First-principles data

At the DFT (PBE) level, the chromium cobalt nickel boride CrCoNi2B4 [Pm] shows an atomic volume of 8.1 Å^3/atom.

At the DFT (PBEsol) level, AgInPb2 intermetallic [P-6m2] shows an atomic volume of 27.2 Å^3/atom.

According to DFT (LDA), Cr3Si-type trimolybdenum silicide has an atomic volume of 14.1 Å^3/atom. As measured, Mo3Si (Pm-3n) has a volume of 14.61 Å³/atom (diffraction).

At the DFT (LDA) level, brucite-type H2CdO2 (-0.5% (0001) biaxial strain) shows an atomic volume of 9.3 Å^3/atom. In experiments on unstrained H2CdO2 (Cm), the volume is 9.85 Å³/atom (diffraction).

At the DFT (PBE) level, LuTiSeO6 [P312] (pressurized to 4 GPa) shows an atomic volume of 11.5 Å^3/atom.

According to DFT (r2SCAN), the sodium nickel oxide Na2NiO2 [Immm] (+2% uniaxial deformation along [100]) has an atomic volume of 12.3 Å^3/atom. Experiment gives unstrained Na2NiO2 (Cmc21) a volume of 11.84 Å³/atom (diffraction).

At the PBE+D4 level, the cadmium mercury zinc telluride CdHgZn3Te5 [Cm] (+3% uniaxial deformation along [001]) shows an atomic volume of 31.2 Å^3/atom.

At the DFT (PBE) level, Cd6SSe5 [Cm] shows an atomic volume of 29.2 Å^3/atom.

According to PBE+U, double perovskite Eu2HoTaO6 has an atomic volume of 14.3 Å^3/atom.

At the DFT (PBEsol) level, the molybdenum niobium nitride MoNb7N8 [Pmmm] shows an atomic volume of 10.4 Å^3/atom.

At the DFT (PBEsol) level, PbCdS2 [R-3m] shows an atomic volume of 22.6 Å^3/atom.

According to PET-OMat-S (machine-learned potential), manganese ditelluride [Pa-3] has an atomic volume of 21.5 Å^3/atom. Experimentally, it has a volume of 27.89 Å³/atom (diffraction).